First-principles data

Q: What does HISS give for the (110) surface of V3W (space group Fm-3m) (t_film = 8.5 Å)?
A: The theoretical energy gap is 0.00 eV.

Measurements on LaScO3 (Pnma) find a band gap of 6.0 eV (onset of optical conductivity).
Task: estimate the LAK result for LaScO3 (space group R-3).
Answer: theoretical energy gap 4.57 eV

Q: What does HISS give for the (100) surface of V3W2Mo3 (space group Immm) (t_film = 6.1 Å)?
A: The theoretical energy gap is 0.00 eV.

Q: What does HSE06 give for the (10-10) surface of FeCo5 (space group P-62m) (t_film = 11.1 Å)?
A: The theoretical energy gap is 0.00 eV.

Task: estimate the HSE06 result for a two-dimensional structure of AlSiTe (space group R-3m) (1L).
Answer: theoretical energy gap 2.16 eV

Task: estimate the HSE06 result for the (11-20) surface of Au2Sb (space group P63/mmc) (t_film = 4.2 Å).
Answer: theoretical energy gap 0.00 eV

Q: What does rVV10 give for a sheet of PtInF6 (space group C2/m) (2 layers)?
A: The theoretical energy gap is 0.00 eV.

Task: estimate the PBEsol result for Ca2WO5 (space group C2).
Answer: theoretical energy gap 3.45 eV

Task: estimate the PBEsol result for Ga5P2AsSb2 (space group Imm2).
Answer: theoretical energy gap 0.18 eV

Q: What does HSE06 give for Pd2Cu7Sn3 (space group Imm2)?
A: The theoretical energy gap is 0.00 eV.

Task: estimate the HSE06 result for the (001) surface of K3WS4 (space group I-43m) (t_film = 11.4 Å).
Answer: theoretical energy gap 0.00 eV

Task: estimate the r2SCAN result for a (100)-cut slab of Mg2Ag2In (thickness t ≈ 8 Å (ordered-cell indices)).
Answer: theoretical energy gap 0.00 eV

Q: What does vdW-DF-cx give for the (010) surface of ScBi2S4Cl (space group C2/m) (t_film = 5.9 Å)?
A: The theoretical energy gap is 0.75 eV.

Experimentally, bulk Zr2Si (tetragonal, I4/mcm) has a band gap of 0 eV (metallic, no gap).
Q: What does r2SCAN+rVV10 give for the (100) surface of Zr2Si (space group I4/mmm) (3.9 Å film)?
A: The theoretical energy gap is 0.00 eV.

Task: estimate the r2SCAN+SOC result for the (100) surface of Au2Ag (space group Pnma) (t_film = 8.7 Å).
Answer: theoretical energy gap 0.00 eV

Q: What does HSE06 give for Hg2ZnTe3 (space group I-4m2)?
A: The theoretical energy gap is 0.51 eV.

Task: estimate the HISS result for Sc4AlSeS2 (space group P2/m).
Answer: theoretical energy gap 0.00 eV

Q: What does HSE06 give for the (11-20) surface of Al2B3P4As (space group R3m) (t_film = 5.2 Å) (remark: doubtful: the cells may differ in a second way, such as a distortion that only some of them made, so their differences needn't come from the stated change)?
A: The theoretical energy gap is 0.32 eV.

Q: What does SG4 give for LuGaC (space group P21/m)?
A: The theoretical energy gap is 0.00 eV.

Task: estimate the PBEsol result for the (001) surface of CsHg2GaSe4 (space group I222) (t_film = 4.6 Å).
Answer: theoretical energy gap 2.25 eV

Task: estimate the PBEsol+DMFT result for RhCo4 (space group I4/mmm).
Answer: theoretical energy gap 0.00 eV

Q: What does r2SCAN+D4+SOC give for the (100) surface of Ga5Al7 (space group C2/m) (t_film = 13.1 Å)?
A: The theoretical energy gap is 0.00 eV.

Q: What does HSE06+D3(BJ) give for a two-dimensional structure of In3Ga5Se4S4 (space group Pm) (1L)?
A: The theoretical energy gap is 2.62 eV.

Task: estimate the LDA result for the (010) surface of PuOsB4 (space group Cmmm) (t_film = 14.1 Å) (remark: not the ground state).
Answer: theoretical energy gap 0.00 eV

Task: estimate the PBEsol result for the (110) surface of MgLa2 (space group P4/mmm) (t_film = 10.6 Å).
Answer: theoretical energy gap 0.00 eV

Q: What does HSE06 give for Sr4Au2O (space group I4/mmm)?
A: The theoretical energy gap is 0.00 eV.

Q: What does HSE03 give for a (11-20)-cut slab of nickel trifluoride (approx. thickness 10 Å, Cl instead of the outermost F)?
A: The theoretical energy gap is 0.92 eV.

Task: estimate the MN12-SX result for Rb2SrCr2O8 (space group R-3m).
Answer: theoretical energy gap 4.58 eV

Task: estimate the HSE06 result for Cu3AuAg2In4Sn2 (space group Fmm2).
Answer: theoretical energy gap 0.00 eV

Task: estimate the TASK result for the (110) surface of RbKNaSb (space group F-43m) (t_film = 8.6 Å).
Answer: theoretical energy gap 1.27 eV

Q: What does HSE06 give for RbKCdSn (space group Amm2)?
A: The theoretical energy gap is 0.38 eV.

As measured, MoN (P63mc) has a band gap of 0 eV (a metal, no gap).
Q: What does vdW-DF-cx give for NiAs-type molybdenum mononitride (space group P63/mmc)?
A: The theoretical energy gap is 0.00 eV.